First-principles data

HSE predicts that trigonal Sr₂H₂O₂ClBr (space group No. 156) has a computed E_gap of 5.8 eV.

rSCAN predicts that hexagonal elemental tin (space group No. 191) has a computed E_gap of 0.0 eV. Experimentally, Sn (Fd-3m) has a band gap of 0 eV (at an unstated temperature).